Compound & Space group & System & Method & Remark & Result & measured \\
\hline
RuCoCuGa & P4mm & - & DFT-PBEsol & - & calculated band gap 0.00 eV & - \\
Ru2Co2Cu2AlGa & P4mm & superlattice with a 1 + 1 repeat & DFT-r2SCAN & doubtful & bulk modulus B0 195 GPa & - \\
VPdPt & Pmmm & superlattice with a 1 + 1 repeat & PET-MAD-S 1.6 (machine-learned potential) & - & G_Hill 90.24 GPa; isotropic Young's modulus in the Voigt–Reuss–Hill (VRH) scheme 235.9 GPa; Hill-averaged Poisson ratio 0.307; longitudinal sound speed in the polycrystalline material 4.863 km/s; polycrystalline transverse sound velocity 2.566 km/s; Debye characteristic temperature from elastic data 352.4 K & - \\
MnCrB4 & P6/mmm & 2 + 2 superlattice & DFT-r2SCAN & doubtful & elastic modulus C44 133.2 GPa; orbital moment of the most magnetic element 0.003 Bohr magnetons; Hill-averaged Poisson ratio 0.186; longitudinal sound speed in the polycrystalline material 9.172 km/s; polycrystalline transverse sound velocity 5.698 km/s; Debye characteristic temperature from elastic data 940.9 K & - \\
ZrSnSe2S2 & C2 & superlattice with a 1 + 1 repeat & GLLB-SC & - & direction-averaged hole mass mh (harmonic mean) 0.961 m₀ & - \\
Cr3Si-type Ti3Pt & - & - & DFT-HSE06 & - & density of states within about 0.4 eV of the Fermi energy 0.837 states/eV per atom & - \\
rhombohedral BiAlO3 & R3c & - & RPA@r2SCAN & - & formation energy from the elements -2.33 eV/atom & - \\
Pt2Pd2SiGe & P4/nmm & superlattice with a 2 + 2 repeat & PET-OMat-S (machine-learned potential) & - & G_Hill 36.07 GPa; isotropic Young's modulus in the Voigt–Reuss–Hill (VRH) scheme 100.9 GPa; elastic modulus C11 194.7 GPa; elastic modulus C12 165.7 GPa; elastic modulus C13 120.0 GPa; elastic modulus C33 297.9 GPa & - \\
VSeS & P3m1 & superlattice with a 3 + 3 repeat & MS1 & - & density of states within about 0.4 eV of the Fermi energy 0.486 states/eV per atom; DOS spin polarization near EF 60.30 %; maximum atom-resolved spin moment 1.245 Bohr magnetons & - \\
Ni2In-type Zr2Al & - & - & DFT (LDA) & - & density of states within about 0.4 eV of the Fermi energy 0.927 states/eV per atom & - \\
Ti4AlGaO2 & P-6m2 & superlattice with a 1 + 1 repeat & DFT-HSE06 & - & density of states within about 0.4 eV of the Fermi energy 0.480 states/eV per atom & - \\
Sc4Ir2CoNi & R-3m & superlattice with a 1 + 1 repeat & DFT (LDA) & doubtful: it includes the strain energy of another functional's geometry & formation energy from the elements -0.79 eV/atom & - \\
HfVNi2Ge2 & Pmm2 & superlattice with a 1 + 1 repeat & WC & - & net magnetic moment μ 0.03 μB/atom & - \\
Nb2Fe & I4/mmm & - & SevenNet-0 (machine-learned potential) & doubtful: it relaxed to a cell whose proportions differ from the given one's by over 8% & mean atomic volume 15.7 A^3/atom & - \\
rock-salt SrO & Fm-3m & - & DFT-r2SCAN & - & bulk modulus B0 94 GPa & bulk modulus 87.3 GPa (298 K, adiabatic) \\
magnesium metasilicate post-perovskite & Cmcm & - & PBEsol0 & - & calculated band gap 7.73 eV & MgSiO3 (enstatite, Pbca): band gap 8.8 eV (300 K, normal-incidence specular reflectance) \\
CoRhIn4 & Pmmm & 1 + 1 superlattice & DFT-r2SCAN & - & calculated density 8.486 g cm⁻³; mean distance to the closest neighbouring atom 2.676 Å; cell parameter a 2.964 Å; b-axis length 4.537 Å; unit-cell edge length c 9.038 Å; mean nearest-neighbour (NN) distance of rhodium for a coordination number of 10 2.781 Å & - \\
Fe3Al & Pm-3n & - & DFT (LDA) & - & formation energy from the elements -0.16 eV/atom & Fe3Al (Fm-3m): formation enthalpy -78 kJ/mol (assessed experimental data) \\
K2TaNbO6 & R3m & 1 + 1 superlattice & WC & - & median ħω of optical transitions 5.972 eV & - \\
HfZrTi2Se2Te6 & Pm & superlattice with a 1 + 1 repeat & r2SCAN+D3(BJ) & - & formation energy from the elements -1.03 eV/atom & - \\
Ti2GaN & P6_3/mmc & - & PBEsol+DMFT & - & maximum long-time d-shell magnetic moment in the paramagnetic phase 0.105 Bohr magnetons; maximum instantaneous local moment of a d shell 1.548 Bohr magnetons; mass enhancement m*/m 1.174 & - \\
aluminum niobate & Fd-3m & - & DFT (LDA) & - & calculated band gap 4.47 eV & - \\
ZnSiAsP & P-4 & 2 + 2 superlattice & DFT-PBEsol & - & formation energy from the elements -0.23 eV/atom & - \\
hcp silver & P6_3/mmc & - & DFT-PBEsol & - & elastic modulus C33 194.1 GPa; elastic modulus C44 30.22 GPa; Hill-averaged Poisson ratio 0.363; longitudinal sound speed in the polycrystalline material 3.922 km/s; polycrystalline transverse sound velocity 1.817 km/s; Debye characteristic temperature from elastic data 238.3 K & Ag (Fm-3m): transverse speed of sound 1.61 km/s (polycrystal, 295 K); Ag (fcc, Fm-3m): Poisson's ratio 0.37 (298 K); Ag (phase not stated): longitudinal speed of sound 3.65 km/s (bulk (plate) velocity), Debye temperature 215 K (35 to 873 K, calorimetric, heat capacity Debye fit) \\
K2AlRhSeS3 & Cm & superlattice with a 2 + 2 repeat & DFT (LDA) & doubtful: it includes the strain energy of another functional's geometry & formation energy from the elements -1.17 eV/atom & - \\
dimolybdenum carbide & P-3m1 & - & OFR2 & - & density of states within about 0.4 eV of the Fermi energy 0.528 states/eV per atom & - \\
NbWFe2Co8 & P-4m2 & 2 + 2 superlattice & DFT-PBEsol & - & net magnetic moment μ 0.98 μB/atom & - \\
Sr2La2CoRh & Amm2 & superlattice with a 1 + 1 repeat & DFT-HSE06 & - & calculated band gap 0.00 eV & - \\
TaNbRu2Co2Al2 & P-4m2 & superlattice with a 2 + 2 repeat & DFT-PBEsol & - & density of states within about 0.4 eV of the Fermi energy 0.612 states/eV per atom; DOS spin polarization near EF 40.68 %; maximum atom-resolved spin moment 0.874 Bohr magnetons & - \\
BeMg2SSe2 & Imm2 & - & optPBE-vdW & doubtful & direction-averaged hole mass mh (harmonic mean) 0.559 m₀ & - \\
TiNb & P-6m2 & superlattice with a 1 + 1 repeat & DFT (LDA) & - & density of states within about 0.4 eV of the Fermi energy 1.340 states/eV per atom & - \\
BaLiAs & Cmcm & - & DFT-r2SCAN & - & calculated density 3.857 g cm⁻³; mean distance to the closest neighbouring atom 2.709 Å; cell parameter a 4.866 Å; b-axis length 15.84 Å; unit-cell edge length c 4.898 Å; mean nearest-neighbour (NN) distance of lithium for a coordination number of 4 2.436 Å & - \\